Simulation summary

SrIn2SnO6 [R-3], -0.5% biaxial strain in the (0001) plane by HSE => strain normal to the (0001) plane 0.323 %
R-phase FeBiO3, under +6.75% shear between [1-100] and [0001] by LDA => net magnetic moment 0.00 μB/atom; vs experiment: FeBiO3 (perovskite): saturation moment per atom = 0.01 μB (in a saturating field, 5 K, weak ferromagnetism of canted antiferromagnet, epitaxial film, SQUID magnetometry)
ScTiCu2 [P4/mmm] by PET-OMat-S (machine-learned potential) => shear modulus (Hill average) 36.52 GPa, Young's modulus (Hill average) 97.79 GPa, elastic constant C11 126.5 GPa, elastic constant C12 90.81 GPa, elastic constant C13 83.42 GPa, elastic constant C33 142.3 GPa
V7Rh [I4/mmm] by MACE-MPA-0 (machine-learned potential) (remark: without LO-TO splitting) => highest zone-center phonon frequency 265 cm-1
L12 Sn3La by GGA-PBEsol => bulk modulus 63 GPa; vs experiment: bulk modulus = 51.5 GPa (295 K, from elastic constants of the neutron phonon dispersion)
YCaPTe [R3m, rhombohedral] by GGA-PBEsol (remark: doubtful: the gap is so narrow that the bands may be inverted) => hole mass (harmonic mean over directions) 0.242 m_e
NiAgCo4 [P-6m2, hexagonal] by r²SCAN => density 9.392 g/cm³, mean distance to the nearest neighbour 2.445 Å, lattice constant a 2.558 Å, lattice constant c 12.55 Å, mean distance from the Ag site to its 12 nearest neighbours 2.678 Å
Sn5InAg [P4/mmm, tetragonal] by PET-MAD-S 1.6 (machine-learned potential) => formation energy 0.20 eV/atom
Pd2HfMg [Fm-3m, cubic] by HSE => formation energy -0.82 eV/atom
HgCd2Mg3Se6 [P3m1, trigonal] by TASK => hole mass (harmonic mean over directions) 0.460 m_e
Ni7Fe [P-6m2, hexagonal] by HISS => net magnetic moment 1.13 μB/atom
C7H7NO2Te4 [P21/c] by r2SCAN+rVV10 => hole mass (harmonic mean over directions) 1.401 m_e
SnCd2Pb2Se5 [R-3m, rhombohedral], 25% unlike-species pairs, R-3m ordering by PET-OMat-S (machine-learned potential) => volume 27.0 Å³/atom
VCu2CaS4 [I-42m, tetragonal], 3 GPa by r²SCAN => volume 19.6 Å³/atom
SnIBr2 [C2/m, monoclinic] by r2SCAN+D3(BJ) => volume 42.9 Å³/atom
MnCdSSe [Pmm2, orthorhombic], at the lattice parameters of CdZnSSe by HSE => largest spin moment on one atom 4.477 μB
NaLi2Rh3Te6 [R-3] by MACE-MPA-0+D3(BJ) (machine-learned potential) => elastic constant C44 33.17 GPa, Poisson's ratio (Hill average) 0.321, longitudinal speed of sound in a polycrystal 3.747 km/s, transverse speed of sound in a polycrystal 1.925 km/s, elastic Debye temperature 229.5 K
ordered Cd0.6Hg0.4S0.8Se0.2 [I-4m2, tetragonal] by LDA (remark: doubtful: it includes the strain energy of another functional's geometry) => formation energy -0.46 eV/atom
Ru6Nb2Ta3Ti [P4mm, tetragonal] by HSE => density of states within about 0.4 eV of the Fermi level 0.514 states/eV per atom
Ni3BaO4 [Cmmm, orthorhombic] by PBEsol+DMFT (remark: not the ground state) => calculated band gap 1.88 eV
Ti2InN [P63/mmc], -2.4% uniaxial strain along [1-100] by r²SCAN => mean transverse strain 0.569 %
C5H8Cl8V2O5 [P2_1/c, monoclinic], at the lattice parameters of C5H8Cl8Nb2O5 by HSE06+D3(BJ) => calculated smallest direct gap 2.160 eV
Cu3AsS4 [P-43m], -2% biaxial strain in the (111) plane by GGA-PBEsol => calculated band gap 0.00 eV; vs experiment: unstrained Cu3AsS4 (Pmn21): band gap = 1.24 eV
FeRuSr2O6 [C2/m, monoclinic], uniaxially strained by -1% along [100] by PBEsol+DMFT => largest lasting moment of a d shell in the paramagnet 4.592 μB, largest instantaneous moment of a d shell 4.632 μB